With r2SCAN, we obtain for Sc$_3$Zr$_2$N$_5$ (space group I4/mmm, no. 139) a volume of 11.6 Å³/atom. Calculations on KSrIrWO$_6$ (space group F$\bar{4}$3m, no. 216) with PBEsol yield a volume of 12.1 Å³/atom. With r²SCAN+rVV10, we obtain for diamminecadmium chloride (Cd(NH$_3$)$_2$Cl$_2$) (space group Cmm2, no. 35) a volume of 11.8 Å³/atom. With r2SCAN, we obtain for Ba$_2$Mn$_3$GaAs$_4$ (space group C222, no. 21) a volume of 23.5 Å³/atom. With r2SCAN, we obtain for barium sulfite (BaSO$_3$) (space group R3m, no. 160) a volume of 16.9 Å³/atom. Calculations on ordered ZnHf$_{0.5}$Zr$_{0.5}$N$_2$ (space group Pmc2$_1$, no. 26) with r2SCAN yield a volume of 13.4 Å³/atom. With r²SCAN+rVV10, we obtain for NiPtS2Cl2 (space group R-3m) a volume of 19.9 Å³/atom. With r2SCAN, we obtain for ordered LiHf$_{0.5}$Ti$_{0.5}$IrGe$_{0.5}$Si$_{0.5}$ (space group P$\bar{4}$m2, no. 115) a volume of 14.1 Å³/atom. With r2SCAN, we obtain for Ca$_4$Nd$_2$Sn$_2$CO (space group P4/mmm, no. 123) a volume of 24.4 Å³/atom. With r²SCAN+rVV10, we obtain for LiW$_3$Te$_3$ (space group P6$_3$/m, no. 176) a volume of 23.6 Å³/atom. With r²SCAN+rVV10, we obtain for Ba$_2$CaSb$_2$ (space group Pnma, no. 62) a volume of 38.1 Å³/atom. Calculations on Cu$_3$CrS$_3$ (space group R$\bar{3}$, no. 148) with r²SCAN+rVV10 yield a volume of 15.2 Å³/atom. With r²SCAN+U, we obtain for BaCu$_6$O$_4$ (space group Pbcn, no. 60) a volume of 15.4 Å³/atom. Calculations on CsSn$_2$I$_5$ (space group Cmmm, no. 65) with r²SCAN+rVV10 yield a volume of 44.5 Å³/atom. Calculations on LiSi$_3$As$_3$ (space group Pnma, no. 62) with r²SCAN+rVV10 yield a volume of 23.1 Å³/atom. With r²SCAN+U, we obtain for LaCu$_3$FeHfTi$_2$O$_{12}$ (space group P$\bar{1}$, no. 2) a volume of 10.8 Å³/atom. Calculations on ErNiZnSi$_2$ (space group Cmmm, no. 65) with r2SCAN yield a volume of 16.6 Å³/atom. Calculations on Hf$_2$NbAl (space group Cmcm, no. 63) with r2SCAN yield a volume of 19.3 Å³/atom. Calculations on In5F12 (space group Im-3) with r²SCAN+rVV10 yield a volume of 17.3 Å³/atom. With r2SCAN, we obtain for VMnFe$_2$ (space group Fm$\bar{3}$m, no. 225) a volume of 12.3 Å³/atom. Calculations on Cs$_2$Mg$_2$(SO$_4$)$_3$ (space group P2$_1$3, no. 198) with HSE06 yield a volume of 14.0 Å³/atom. Calculations on SOF2 (space group Pmn21) with r²SCAN+rVV10 yield a volume of 15.4 Å³/atom. Calculations on Sc$_3$CoC$_4$ (space group Immm, no. 71) with r2SCAN yield a volume of 11.0 Å³/atom. In experiments on it, the volume is 11.11 Å³/atom (293 K, diffraction). Calculations on AgInSi$_2$Sb$_4$ (space group I$\bar{4}$2m, no. 121) with r²SCAN+rVV10 yield a volume of 29.7 Å³/atom.